Compound & Space group & Theory & Remark & Result & expt. \\
\hline
Ba2Co2Al2F3 & P4/nmm & r2SCAN meta-GGA & - & largest atomic magnetic moment 1.10 μ_B; magnetisation μ$_{0M}$ 0.00 T; magnitude of the spin polarization at the Fermi level 0.0 %; energy gain of the FM state over the most stable alternative spin configuration -64 meV per magnetic atom & - \\
Cl$_{3}$FeRb & I4/mcm & r2SCAN meta-GGA & - & largest atomic magnetic moment 3.46 μ_B; magnetisation μ$_{0M}$ 0.00 T; energy gain of the FM state over the most stable alternative spin configuration -94 meV per magnetic atom & Cl3FeRb (P63/mmc): ordered moment 2 μB (for Fe, 1.6 K, neutron powder diffraction) \\
technetium(III) bromide & Pmmn, no. 59 & r2SCAN+rVV10 & - & largest atomic magnetic moment 1.01 μ_B; magnetisation μ$_{0M}$ 0.00 T; energy gain of the FM state over the most stable alternative spin configuration -26 meV per magnetic atom & - \\
spinel CdCr2Se4 & Fd-3m & r2SCAN+rVV10 & - & largest atomic magnetic moment 2.94 μ_B; magnetisation μ$_{0M}$ 0.45 T & saturation magnetisation 0.448 T (spinel, 4.2 K) \\
EuPt3In2 & P6/mmm & DFT (PBE) & - & largest atomic magnetic moment 6.79 μ_B; magnetisation μ$_{0M}$ 0.63 T; magnitude of the spin polarization at the Fermi level 41 %; energy gain of the FM state over the most stable alternative spin configuration 8 meV per magnetic atom & - \\
CoS$_2$O$_7$ & C2, no. 5 & r2SCAN+U & the magnetic order is undecided & largest atomic magnetic moment 2.65 μ_B; magnetisation μ$_{0M}$ 0.26 T; energy gain of the FM state over the most stable alternative spin configuration 0.0 meV per magnetic atom & - \\
AgIrF$_8$ & P4/nmm, no. 129 & DFT (PBE) & - & largest atomic magnetic moment 1.14 μ_B; magnetisation μ$_{0M}$ 0.00 T; magnitude of the spin polarization at the Fermi level 0.0 %; energy gain of the FM state over the most stable alternative spin configuration -3 meV per magnetic atom & - \\
KMnGa$_2$As & P4/nmm, no. 129 & r2SCAN meta-GGA & - & largest atomic magnetic moment 4.07 μ_B; magnetisation μ$_{0M}$ 0.00 T; magnitude of the spin polarization at the Fermi level 0.0 %; energy gain of the FM state over the most stable alternative spin configuration -297 meV per magnetic atom & - \\